Computed values

## K2LaLuTe4 (C2/m)
PBEsol results
volume: 35 Å³/atom

## Co₂FeAl (Fm-3m, #225)
EAM (force field) results
volume: 12 Å³/atom

## HfCrN₂ (P3m1, #156)
PBEsol results
volume: 12 Å³/atom

## GaInO₃ (R3, #146)
MACE-MPA-0 (machine-learned potential) results
volume: 12 Å³/atom
experimental value: GaInO3 (P63/mmc): volume = 11.42 Å³/atom (diffraction)